Computed values

Q: What does PBEsol give for CSi2N4 in P21/m?
A: The formation energy is -0.53 eV/atom.

Q: What does SevenNet-0 (machine-learned potential) give for Mg4SnSiO8 in F-43m?
A: The formation energy is -2.50 eV/atom.

Task: estimate the PBE result for In4Ga4As7P in Pm.
Answer: formation energy -0.28 eV/atom

Q: What does r²SCAN give for Cd2SiGeAs4 in I-4?
A: The formation energy is -0.18 eV/atom.

Q: What does PBE give for tantalum molybdenum sulfide (TaMoS4) in Pmmn (remark: doubtful: it includes the strain energy of another functional's geometry)?
A: The formation energy is -1.02 eV/atom.

Q: What does PBE+D3(BJ) give for In2Ga2SSe3 in P3m1?
A: The formation energy is -0.52 eV/atom.

Task: estimate the PET-OMat-S+D3(BJ) (machine-learned potential) result for BiSb5Te9 in Cm.
Answer: formation energy -0.14 eV/atom

Measurements on PtGe (Pnma) find a formation enthalpy of -90.79 kJ/mol (direct synthesis calorimetry).
Task: estimate the LDA result for MnP-type platinum monogermanide.
Answer: formation energy -0.51 eV/atom

Q: What does r²SCAN give for hafnium zirconium oxide (HfZr3O8) in Immm?
A: The formation energy is -3.70 eV/atom.

Task: estimate the SevenNet-l3i5+D3(BJ) (machine-learned potential) result for MnBi2Se2Te2 in R-3m.
Answer: formation energy -0.33 eV/atom

Task: estimate the SevenNet-l3i5 (machine-learned potential) result for 1T-platinum(IV) selenide in P-3m1 (remark: doubtful: it includes the strain energy of another functional's geometry).
Answer: formation energy -0.36 eV/atom

Q: What does PBE give for rubidium germanium trichloride in P21/m (remark: doubtful: it includes the strain energy of another functional's geometry)?
A: The formation energy is -1.34 eV/atom.